Co2PdPtCu4 in P4mm, No. 99 by EAM (force field) -> average volume per atom 12.4 Å^3/atom
Ag5FI4 in I4/mmm, No. 139 by GGA-PBEsol -> average volume per atom 26.1 Å^3/atom
Cs2PtAuH6 in Fm-3m, No. 225 by SevenNet-l3i5 (machine-learned potential) -> average volume per atom 20.1 Å^3/atom
diamond-cubic Ge in Fd-3m, No. 227 by MACE-MPA-0 (machine-learned potential) -> average volume per atom 23.4 Å^3/atom; vs expt.: volume 22.64 Å³/atom (298 K, diffraction)
Co2NiSi6 in P-3m1, No. 164 by GGA-PBEsol -> average volume per atom 12.7 Å^3/atom
CoAuCu2Sn4 in P3m1, No. 156, at 1.5 GPa by LDA -> average volume per atom 17.9 Å^3/atom
orthorhombic NiGe in Pnma, No. 62 by PET-OMAD-S (machine-learned potential) -> average volume per atom 13.1 Å^3/atom; vs expt.: volume 13.40 Å³/atom (diffraction)
MnS in R-3m by GGA-PBEsol -> average volume per atom 16.0 Å^3/atom; vs expt.: MnS (F-43m): volume 21.95 Å³/atom (diffraction)
Sn5C3Ge2 in P3m1 by GGA-PBEsol -> average volume per atom 20.1 Å^3/atom
Ge2ScSb3Te4Se4 in Cm, No. 8 by GGA-PBEsol -> average volume per atom 27.9 Å^3/atom
Bi2Se3 in Pnma, No. 62, -1.6% biaxial strain in the (010) plane by MACE-MPA-0+D3(BJ) (machine-learned potential) -> average volume per atom 27.4 Å^3/atom; vs expt.: unstrained Bi2Se3 (Pnma): volume 28.11 Å³/atom (diffraction)
Ga2Al2BP5 in R3m, No. 160 by GFN1-xTB (tight binding) -> average volume per atom 20.0 Å^3/atom
SnGeSiN4 in Pm, No. 6, -0.5% biaxial strain in the (100) plane by SevenNet-l3i5 (machine-learned potential) -> average volume per atom 13.1 Å^3/atom
Ag2CuSn in P21/m by GGA-PBEsol -> average volume per atom 16.8 Å^3/atom
HfRuSi in F-43m, No. 216, at 16 GPa by GGA-PBE -> average volume per atom 16.8 Å^3/atom
Sr2TiNbO6 in I4/m, No. 87 by GGA-PBE -> average volume per atom 12.8 Å^3/atom
GaAl4Sb5 in Imm2, +1% uniaxial strain along [010] by GGA-PBEsol -> average volume per atom 29.3 Å^3/atom
Ca2AgSn in Amm2, No. 38, +1.2% biaxial strain in the (100) plane by GGA-PBEsol -> average volume per atom 27.6 Å^3/atom
ZrCo6Ge6 in P6/mmm, +3% biaxial strain in the (0001) plane by GGA-PBE -> average volume per atom 13.9 Å^3/atom; vs expt.: unstrained ZrCo6Ge6 (P6/mmm): volume 13.32 Å³/atom (diffraction)
CO2 in P6422 by r²SCAN -> average volume per atom 8.0 Å^3/atom; vs expt.: CO2 (Pa-3): volume 14.82 Å³/atom (150 K, diffraction)
In3GaSe4 in Cm, No. 8, +2.4% uniaxial strain along [010] by PBE+D3(BJ) -> average volume per atom 28.4 Å^3/atom
Pb3Si3C4Ge2 in P3m1, No. 156, at 20 GPa by PET-MAD-S 1.6 (machine-learned potential) -> average volume per atom 15.0 Å^3/atom
HgSnN2 in R3m by revPBE -> average volume per atom 17.6 Å^3/atom
Ba3ZrTi2O9 in Cmmm, No. 65, +1.6% uniaxial strain along [100] by PET-OMAD-S (machine-learned potential) -> average volume per atom 13.4 Å^3/atom
SrCd2As2 in P-3m1, No. 164, +2% uniaxial strain along [1-100] by GGA-PBEsol -> average volume per atom 25.3 Å^3/atom
MnTi2SnO6 in R3, No. 146, +1.5% biaxial strain in the (0001) plane by GGA-PBEsol -> average volume per atom 11.7 Å^3/atom
TaVS5 in Pm, No. 6, at 3 GPa by GGA-PBEsol -> average volume per atom 18.9 Å^3/atom
In2PI in R3m, at 1 GPa by PBE+D3(BJ) -> average volume per atom 32.1 Å^3/atom
KRbAu2 in Fm-3m, No. 225, -1.6% biaxial strain in the (001) plane by MACE-MPA-0 (machine-learned potential) -> average volume per atom 33.8 Å^3/atom
LiFe3F7 in C2/c by PBE+U -> average volume per atom 12.5 Å^3/atom
In2AlNSb2 in C2/m, No. 12 by GGA-PBE -> average volume per atom 25.2 Å^3/atom
Mo3ReS8 in P-6m2, No. 187, +2.4% biaxial strain in the (0001) plane by PBE+D3(BJ) -> average volume per atom 17.8 Å^3/atom